DFT results

[HSE06 hybrid DFT] Ga5C3N (space group P63mc), on the lattice of Al5C3N: calculated bandgap = 1.50 eV
[DD-RSH-CAM] Sr3Al3Ge2TaO14 (space group P321), on the lattice of Sr3Ga3Ge2TaO14: calculated bandgap = 7.82 eV
[r2SCAN meta-GGA] Cd3SnSe4 (space group I4/mmm), -3% biaxial strain in the (001) plane (remark: doubtful): energy difference ΔE with respect to the unstrained lattice = 19.62 meV atom⁻¹
[LAK] Na3SeO4F (space group I4/mcm) (remark: doubtful: it includes the strain energy of another functional's geometry): formation energy from the elements = -1.82 eV atom⁻¹
[r2SCAN meta-GGA] SnTe3 (space group Cmcm) (remark: doubtful: it includes the strain energy of another functional's geometry): relative total energy (P4/nmm phase taken as zero) = 14.81 meV atom⁻¹
[DFT (PBEsol)] SrHOCl (space group P63mc), +0.75% biaxial strain in the (11-20) plane: energy difference ΔE with respect to the unstrained lattice = 0.298 meV atom⁻¹, mean in-plane stress σ_∥ (positive = tensile) = 0.491 GPa
[MS-PBEl] A15 AuV3, +1.5% biaxial strain in the (111) plane: D(E) averaged from about 0.2 eV below to about 0.2 eV above E_F = 1.571 states/eV per atom, energy difference ΔE with respect to the unstrained lattice = 1.303 meV atom⁻¹, mean in-plane stress σ_∥ (positive = tensile) = 2.979 GPa
[TASK] Mg4KPAs2 (space group P4/mmm), at 3 GPa (remark: doubtful): m_h* (harmonic average over directions) = 0.629 m_0
[SCAN+rVV10] AuS2Br (space group C2221) (remark: doubtful): m_h* (harmonic average over directions) = 0.828 m_0
[DFT (PBEsol)] PtW3 (space group Pm-3n), +1% biaxial strain in the (001) plane: volume per atom = 15.8 Å³/atom
[HSE06 hybrid DFT] ordered Si2.5Ge0.5N4 (space group Cc): calculated bandgap = 5.79 eV
[rev-vdW-DF2] ZrPtSe3Te (space group Pm), -0.75% uniaxial strain along [001]: volume per atom = 23.8 Å³/atom
[HSE06 hybrid DFT] Pb4CdSe5 (space group I4/mmm): electron effective mass = 0.21 m_0
[PET-MAD-S 1.6 (machine-learned potential)] ordered ZnGa0.5Al0.5 (space group C2/m): shear modulus (VRH average) = 20.46 GPa, E_Hill = 55.83 GPa, Poisson's ratio ν_H in the Hill approximation = 0.364, longitudinal acoustic velocity (polycrystalline average) = 3.965 km/s, transverse sound velocity v_t of the polycrystalline aggregate = 1.832 km/s, Debye characteristic temperature from elastic data = 246.5 K
[DFT (PBEsol)] Fe3B (space group Pnma), +2% biaxial strain in the (010) plane, other dimensions held: average nearest-neighbor distance ⟨d_NN⟩ = 2.069 Å, shortest Fe–neighbor distance in the first coordination shell = 2.054 Å, longest Fe bond length in the first coordination shell = 2.122 Å
[r2SCAN meta-GGA] CoB (space group Pnma), +1.5% biaxial strain in the (100) plane: volume per atom = 7.7 Å³/atom [measured: unstrained CoB (Pnma): volume 7.86 Å³/atom (diffraction)]
[r2SCAN meta-GGA] HgCd5O6 (space group C2/m): D(E) averaged from about 0.4 eV below to about 0.4 eV above E_F = 0.248 states/eV per atom
[r²SCAN+D3(BJ)] InLaS3 (space group Cmc21): volume per atom = 28.2 Å³/atom
[HSE06 hybrid DFT] Mo3WS2Se6 (space group P3m1): calculated bandgap = 1.21 eV
[DFT (PBEsol)] ordered Mo0.5W0.5O3 (space group P4mm), -1.6% uniaxial strain along [110]: calculated minimum direct band gap = 0.328 eV
[r2SCAN meta-GGA] Zn2Mn3LiO8 (space group C2/c): maximum atom-resolved spin moment = 3.710 Bohr magnetons
[DFT (PBEsol)] Fe5BGe2 (space group I4/mcm): volume per atom = 10.9 Å³/atom
[optPBE-vdW] NiCoNb2Si4 (space group Pm) (remark: doubtful: it includes the strain energy of another functional's geometry): formation energy from the elements = -0.37 eV atom⁻¹
[r2SCAN meta-GGA] CoIrLu2 (space group P4/mmm), at 5 GPa: reflectance at 589 nm = 48.88 %, refractive index at 589 nm = 2.899, extinction coefficient k at 589 nm = 2.735, refractive index at 193 nm = 1.749, extinction coefficient k at 193 nm = 2.268
[r²SCAN+D3(BJ)] TaHf3S2Te5Se (space group Pm), -3% biaxial strain in the (010) plane: longest Ta bond length in the first coordination shell = 2.815 Å, strain component in the direction normal to (010) = 1.014 %
[r²SCAN+rVV10] Fe2BiScO6 (space group R3), spins ferromagnetic: maximum atom-resolved spin moment = 3.881 Bohr magnetons
[WC] LiPt (space group Pmmn), on the lattice of PtPd: calculated bandgap = 0.00 eV
[r2SCAN meta-GGA] Ni6TaGe (space group P4/mmm): formation energy from the elements = -0.29 eV atom⁻¹
[HSE06 hybrid DFT] Mo4MnGaSe8 (space group F-43m), -2% biaxial strain in the (111) plane: maximum atom-resolved spin moment = 3.565 Bohr magnetons
[GFN1-xTB (tight binding)] Al2GaAs3 (space group P3m1): volume per atom = 22.4 Å³/atom
[PBE0@PBE] Mg2GeSiO6 (space group Cc): calculated bandgap = 6.12 eV
[r2SCAN meta-GGA] RhCu4Al5 (space group C2/m), +3% biaxial strain in the (010) plane: longest Cu bond length in the first coordination shell = 2.929 Å, strain component in the direction normal to (010) = -1.872 %